{"formula": "Ge3Si", "sg": "P3m1", "case": "+2.4% uniaxial strain along [11-20]", "xc": "GFN1-xTB (tight binding)", "computed band gap [eV]": 0.00}
{"formula": "Ge5Si2C", "sg": "P3m1", "case": "+3% uniaxial strain along [11-20], other dimensions held", "xc": "MACE-MPA-0 (machine-learned potential)", "strain energy [meV per atom]": 6.813, "axial stress under uniaxial loading (tensile positive) [GPa]": 3.627}
{"formula": "SnZr₂TeS₂Se₃", "case": "2D form", "xc": "PBEsol", "workfunction [eV]": 5.43}
{"formula": "Hf₂Zr₃TiN₆", "sg": "P3m1", "case": "-2.4% biaxial strain in the (0001) plane", "xc": "PBEsol", "atomic volume [A^3/atom]": 10.9}
{"formula": "Mo₂Ni", "sg": "P-3m1", "case": "on the lattice of Ru2Ni", "xc": "PBEsol", "average DOS within approximately ±0.2 eV of the Fermi level [states/eV per atom]": 0.953, "mean magnitude of the group velocity on the Fermi surface [10⁵ m/s]": 3.964, "Drude plasma energy ħω_p averaged over directions [eV]": 7.058, "free-carrier plasma energy in the ab plane [eV]": 8.214, "intraband plasma frequency ω_p (E ∥ c) [eV]": 3.811, "directionally averaged resistivity–mean free path product [10⁻¹⁶ Ω m²]": 5.621}
{"formula": "Ni₆Si₂Ge", "sg": "P-6", "case": "at 10 GPa", "xc": "PBE", "average DOS within approximately ±0.2 eV of the Fermi level [states/eV per atom]": 0.321}
{"formula": "KLaO₂", "sg": "R-3m", "xc": "PBEsol", "remark": "without LO-TO splitting", "highest optical phonon frequency at Γ [cm⁻¹]": 413}
{"formula": "NbWTi₂O₈", "sg": "Cm", "xc": "PET-MAD-S 1.6 (machine-learned potential)", "incompressibility [GPa]": 171}
{"formula": "Ta3Nb3CN5", "sg": "Cm", "case": "-0.8% biaxial strain in the (001) plane", "xc": "PBEsol", "average DOS within approximately ±0.4 eV of the Fermi level [states/eV per atom]": 0.267, "strain energy [meV per atom]": 3.076, "half-trace of the in-plane stress tensor (compression negative) [GPa]": -5.845}
{"formula": "Sn₃Si₂C₃", "sg": "P3m1", "xc": "LDA", "formation enthalpy [eV/atom]": 0.41}
{"formula": "YScGa₂N₄", "sg": "R-3m", "xc": "PBEsol", "formation enthalpy [eV/atom]": -1.00}
{"formula": "AuPAsBr", "sg": "R3m", "xc": "PET-OMAD-S+D3(BJ) (machine-learned potential)", "remark": "without LO-TO splitting", "highest optical phonon frequency at Γ [cm⁻¹]": 393}
{"formula": "In₆P₅As", "sg": "C222", "case": "-2.4% biaxial strain in the (001) plane", "xc": "r²SCAN", "effective mass of electrons [m_e]": 0.07}
{"formula": "GeSb2S4", "sg": "R3m", "xc": "rVV10", "lattice parameter a [Å]": 3.926, "length of lattice vector c [Å]": 38.15, "density [g/cm^3]": 4.347, "average nearest-neighbour interatomic distance [Å]": 2.690, "shortest Ge–neighbor distance in the first coordination shell [Å]": 2.557, "distance from Ge to its farthest first-shell neighbor [Å]": 2.557}
{"formula": "LaScO₃", "sg": "P-3m1", "case": "on the lattice of LaYO3", "xc": "HSE06", "computed band gap [eV]": 4.66, "experimental value": "unstrained LaScO3 (Pnma): band gap = 6.0 eV (onset of optical conductivity)"}
{"formula": "MgZnO2", "sg": "R-3m", "case": "-2% uniaxial strain along [1-100]", "xc": "PBEsol", "atomic volume [A^3/atom]": 9.5}